DFT results

Calculations on K3La3Sb4 in I-43d with HSE06 yield a calculated bandgap of 1.17 eV.
With r2SCAN+U, we obtain for MoAlBa2O6 in #139 a total magnetic moment per atom of 0.00 Bohr magnetons per atom.
Calculations on Bi2TlRbO4 in #5 with HSE06 yield a total magnetic moment per atom of 0.00 Bohr magnetons per atom.
With r2SCAN, we obtain for radium oxide in #194 a volume per atom of 22.7 Å³ per atom.
Calculations on K2TlTaS4 in I-42m with r2SCAN yield a total magnetic moment per atom of 0.00 Bohr magnetons per atom.
Calculations on KLiLa2O4 in Pmc21 with r2SCAN+rVV10 yield a volume per atom of 16.6 Å³ per atom.
Calculations on YMnFeO4 in C2/m with r2SCAN yield an E_form of -2.55 eV/atom.
With r2SCAN+rVV10, we obtain for Th2BiON in #67 a calculated density of 10.85 g cm⁻³, an energy relative to the most stable decomposition products of -86 meV per atom and an energy of cohesion of 7.00 eV/atom.
With r2SCAN, we obtain for iridium disulfide in #58 an E_form of -0.41 eV/atom. Measurements on IrS2 (Pnma) find a formation enthalpy of -138 kJ/mol, or -0.4768 eV/atom.
With r2SCAN, we obtain for thoria in #136 a calculated bandgap of 4.72 eV. When ThO2 (Fm-3m) is measured, the optical gap is 6.0 eV (approximate value).
With r2SCAN+rVV10, we obtain for U3MoSb5 in P63/mcm a calculated bandgap of 0.00 eV.
Calculations on cubic perovskite strontium cobaltite with PBE yield a total magnetic moment per atom of 0.51 Bohr magnetons per atom. As measured, it has a saturation moment per atom of 0.5 μB (cubic perovskite).
With r2SCAN, we obtain for PbPt2Li4Si in #122 a calculated density of 9.24 g cm⁻³, an energy relative to the most stable decomposition products of 2 meV per atom, an energy of cohesion of 3.77 eV/atom and a total DOS at the Fermi energy of 0.29 per eV per atom.
With r2SCAN, we obtain for VLiB4 in #191 a modulus of elasticity in shear of 128 GPa and an elastic modulus (E) of 301 GPa.
With HSEsol, we obtain for OsSc4BrCl3 in #2 a total magnetic moment per atom of 0.00 Bohr magnetons per atom.
With r2SCAN, we obtain for Li6O7C2 in #71 a calculated density of 2.01 g cm⁻³, an energy relative to the most stable decomposition products of 72 meV per atom and an energy of cohesion of 4.92 eV/atom.